r2SCAN+D3(BJ) run on VS₂ in R3̄m, rhombohedral, ε_biax = +1.6% in the (0001) plane, all other strains zero finished: average nearest-neighbor distance = 2.349 Å, minimum first-shell coordination distance d_min of V = 2.349 Å, distance from V to its farthest first-shell neighbor = 2.349 Å
PBEsol run on EuOH in R3̄m, rhombohedral, biaxially strained by -1.5% in the (0001) plane finished: cell parameter a = 3.760 Å, length of lattice vector c = 19.00 Å, D_calc = 7.239 g/cm3, average nearest-neighbor distance = 2.282 Å, minimum first-shell coordination distance d_min of O = 2.243 Å, distance from O to its farthest first-shell neighbor = 2.366 Å
PBEsol run on NaAgHgSiSeTe₃ in P1, triclinic finished: E_form = -0.25 eV per atom
PBEsol run on Be₂Al₂Si₂P₅N in P1, triclinic, -3.6% uniaxial strain parallel to [100] finished: strain-induced change in total energy = 10.94 meV/atom, σ (uniaxial, tension positive) = -6.122 GPa
PBEsol run on Cd2ZnTe3 in P3m1, -0.5% biaxial strain in the (0001) plane finished: calculated band gap = 0.66 eV
HSE06 run on In2GaAlP4 in Pm finished: calculated band gap = 1.78 eV; vs measured: Al0.25Ga0.25In0.5P (alloy, F-43m): band gap = 2.25 eV (disordered alloy, at direct-indirect crossover composition)
r2SCAN run on YSeCl in F-43m finished: cell volume per atom = 25.6 Å³ per atom
PET-OMAD-S (machine-learned potential) run on Ca₂AuSn in P4/mmm, tetragonal finished: cell volume per atom = 24.8 Å³ per atom
rigid-ion Morse (force field) run on antifluorite Li₂O, +4.5% uniaxial strain parallel to [001] (remark: without LO-TO splitting) finished: highest-frequency Γ mode without LO–TO splitting = 553 cm-1; vs measured: unstrained Li2O (antifluorite, Fm-3m): highest zone-centre phonon = 520 cm⁻¹ (powder, Raman spectroscopy)
r2SCAN run on Cd₃S₂Se in C2/c, monoclinic finished: lowest zone-center optical phonon frequency (negative if imaginary) = -36.27 cm-1
r2SCAN+D3(BJ)-ATM run on ordered In₀.₇₅Al₀.₂₅P in I4̄2m, tetragonal finished: calculated band gap = 1.66 eV; vs measured: In0.75Al0.25P (alloy, P63mc): band gap = 2.05 eV (nanostructure, 300 K, cathodoluminescence)
HSE06 run on Cs₂Pd₃Se₄ in Fmmm, orthorhombic finished: cell volume per atom = 30.3 Å³ per atom
HSE06 run on cubic diamond (C) finished: calculated band gap = 5.38 eV; vs measured: band gap = 5.5 eV (diamond, 300 K)
MS2 run on Sc₂RuAl in Fm3̄m, cubic, lattice parameters set to Sc₂RuCo values finished: calculated band gap = 0.00 eV
PBEsol run on Fe6SnPb5 in Imm2 finished: bulk modulus B = 82 GPa
r2SCAN run on CoAlSi in P4/nmm, tetragonal finished: electronic DOS in a window of about ±0.4 eV centered on the Fermi energy = 0.486 states/eV per atom, largest normal-mode wavenumber at the simulation cell's Brillouin-zone center = 466.0 cm-1